| compound | space group | case | functional | remark | mean atomic volume [Å^3/atom] | expt. |
|---|---|---|---|---|---|---|
| AlCuPtTi | #216 | - | MS-B86bl | - | 14.3 | - |
| cubic perovskite BaNbO3 | Pm-3m | - | GGA-PBEsol | - | 13.5 | volume 13.18 Å³/atom (diffraction) |
| TiP₂O₆F₂ | #164 | +0.75% biaxial strain in the (0001) plane | r2SCAN+D3(BJ) | - | 12.7 | - |
| V2CuS4 | Imm2 | at 10 GPa | WC | - | 14.7 | - |
| ZnSr₂Te₂F₂ | #115 | - | GGA-PBEsol | - | 23.3 | - |
| LiNbPtZn | F-43m | - | PET-OMat-S (machine-learned potential) | - | 14.9 | - |
| ZnMg₆O₇ | #166 | at 2 GPa | r²SCAN | - | 9.2 | - |
| BiIn₄ | #164 | -1.6% uniaxial strain along [1-100] | HSE | - | 27.9 | - |
| ScPd5Al4 | P4/mmm | - | DFT-LDA | - | 14.4 | - |
| Pb₆SeSTe₄ | #12 | - | r²SCAN | - | 32.4 | - |
| InBNP | #26 | - | DFT-LDA | - | 13.3 | - |
| AuLi3 | Pm-3m | - | r²SCAN | - | 15.5 | AuLi3 (Fm-3m): volume 15.64 Å³/atom (diffraction) |
| ZnCd₂Se₃ | #9 | - | vdW-DF2 | - | 29.9 | - |
| InGaAgLa | #216 | - | r²SCAN | - | 23.2 | - |
| Li₂K₂SeTe | #99 | -1.2% uniaxial strain along [110] | HISS | - | 26.9 | - |
| AuCrHf₂C | #123 | at 4 GPa | r²SCAN | - | 15.2 | - |
| Al4TiGeO10 | Amm2 | - | GGA-PBEsol | - | 10.1 | - |
| WSrF₆ | #149 | - | GGA-PBEsol | - | 17.0 | - |
| ordered BaSi₀.₅Ge₀.₅ | #38 | - | PBEsol+D3(BJ) | - | 29.6 | - |
| Ti₂Se | #194 | - | vdW-DF3-opt1 | - | 17.0 | Ti2Se (Pnnm): volume 16.46 Å³/atom (diffraction) |
| bcc vanadium | - | -1.5% uniaxial strain along [111] | BLYP | - | 13.9 | unstrained V (Im-3m): volume 13.94 Å³/atom (diffraction) |
| InCrHf₂ | #65 | - | MS0 | - | 18.7 | - |
| GeBi₂STe₃ | #160 | - | r2SCAN+rVV10 | - | 30.5 | - |
| W₂V₂CN | #119 | - | GGA-PBEsol | - | 11.2 | - |
| NiLaO₄ | #2 | -1% uniaxial strain along [001] | HISS | - | 12.7 | - |
| Al₃CoTi₂ | #166 | - | GGA-PBEsol | - | 14.4 | - |
| RhNbTaTi | #216 | - | r²SCAN | - | 16.1 | - |
| ordered GaP₀.₅As₀.₅ | #11 | - | GAM | - | 23.2 | - |
| YScAl2N4 | C2/m | +1.2% biaxial strain in the (010) plane | r²SCAN | - | 10.9 | - |
| Zn₃Pt₂Sc | #191 | -0.5% biaxial strain in the (0001) plane | PET-MAD-S 1.6 (machine-learned potential) | - | 16.1 | - |
| Al₂In₃P₃As₂ | #44 | -1% biaxial strain in the (001) plane | GGA-PBEsol | - | 24.1 | - |
| vanadium dioxide(R) | - | - | SevenNet-l3i5 (machine-learned potential) | doubtful: it relaxed to a cell whose proportions differ from the given one's by over 8% | 10.3 | volume 9.77 Å³/atom (diffraction) |